With r2SCAN+D3(BJ), we obtain for tetragonal ordered In<sub>0.5</sub>Ga<sub>0.5</sub>S (P4/mmm) a mean atomic volume of 19.9 Å3/atom.

With DFT-PBEsol, we obtain for orthorhombic ordered Sn<sub>0.25</sub>Si<sub>0.75</sub>O<sub>2</sub> (Fmm2) a mean atomic volume of 20.1 Å3/atom.

With MACE-MPA-0 (machine-learned potential), we obtain for monoclinic BaAu<sub>2</sub>PbO<sub>4</sub> (C2/m) a mean atomic volume of 20.1 Å3/atom.

Calculations on trigonal Ce<sub>2</sub>GdO<sub>3</sub> (P-3m1) with DFT-PBEsol yield a mean atomic volume of 14.6 Å3/atom.

With rev-vdW-DF2, we obtain for Al2B4N3P3 (P3m1) a mean atomic volume of 12.0 Å3/atom.

Calculations on monoclinic CoNiAl<sub>2</sub> (P2/m) (-1.5% biaxial strain in the (010) plane) with DFT-PBE yield a mean atomic volume of 12.3 Å3/atom.

With EAM (force field), we obtain for monoclinic TiAl (C2/m) (remark: doubtful: it relaxed to a cell whose proportions differ from the given one's by over 8%) a mean atomic volume of 17.6 Å3/atom.

Calculations on Nb2ZrO6 (Immm) with DFT-PBE yield a mean atomic volume of 10.6 Å3/atom.

Calculations on monoclinic YGaAl<sub>2</sub>N<sub>4</sub> (C2/m) (-1% uniaxial strain along [100]) with DFT (LDA) yield a mean atomic volume of 9.9 Å3/atom.

With SevenNet-l3i5 (machine-learned potential), we obtain for MgZnO2 (P3m1) a mean atomic volume of 12.3 Å3/atom.

With MACE-MPA-0 (machine-learned potential), we obtain for HfTa (C2/m) a mean atomic volume of 20.2 Å3/atom.

Calculations on orthorhombic TiNbSe<sub>4</sub> (Cmmm) with DFT-PBE yield a mean atomic volume of 23.6 Å3/atom.

With PBE+D3(BJ), we obtain for rhombohedral BiSb<sub>3</sub>Te<sub>6</sub> (R3m) (+1.5% biaxial strain in the (0001) plane) a mean atomic volume of 32.4 Å3/atom.

With rigid-ion Morse (force field), we obtain for bronze-phase TiO<sub>2</sub> (remark: doubtful: it relaxed to a cell whose proportions differ from the given one's by over 8%) a mean atomic volume of 12.3 Å3/atom. Experimentally, TiO2 (P42/mnm) has a volume of 10.40 Å³/atom (diffraction).

Calculations on Co2TlS2 (I4/mmm) with PET-OMat-S (machine-learned potential) yield a mean atomic volume of 18.2 Å3/atom. As measured, it has a volume of 18.13 Å³/atom (diffraction).

With DFT-PBEsol, we obtain for orthorhombic ordered In<sub>0.5</sub>Al<sub>0.5</sub>P<sub>0.5</sub>As<sub>0.5</sub> (Pmm2) a mean atomic volume of 24.0 Å3/atom.

With DFT-PBE, we obtain for tetragonal PbCaCd<sub>2</sub>O<sub>4</sub> (P4/mmm) a mean atomic volume of 15.9 Å3/atom.

Calculations on gamma′-NbCo<sub>3</sub> (at 7.5 GPa) with DFT-PBE yield a mean atomic volume of 11.7 Å3/atom.

Calculations on tetragonal In<sub>2</sub>AlAs<sub>2</sub>Sb (I-4m2) with PW91 yield a mean atomic volume of 29.7 Å3/atom.

With PET-MAD-S 1.6 (machine-learned potential), we obtain for cubic Ti<sub>4</sub>CN<sub>3</sub> (Pm-3m) (at 7.5 GPa) a mean atomic volume of 9.4 Å3/atom.

Calculations on tetragonal MgGeO<sub>2</sub> (P4mm) with vdW-DF-cx yield a mean atomic volume of 15.0 Å3/atom.

With Stillinger-Weber (force field), we obtain for 8H-ZnS (-3% biaxial strain in the (0001) plane) a mean atomic volume of 19.3 Å3/atom. As measured, unstrained ZnS (8-layer polytype, P63mc) has a volume of 19.71 Å³/atom (diffraction).

With DFT-PBE, we obtain for tetragonal ordered SnS<sub>0.2</sub>Te<sub>0.8</sub> (I4/mmm) a mean atomic volume of 31.4 Å3/atom.

With PET-OMat-S (machine-learned potential), we obtain for trigonal Ti<sub>5</sub>VC<sub>4</sub> (P-3m1) a mean atomic volume of 12.0 Å3/atom.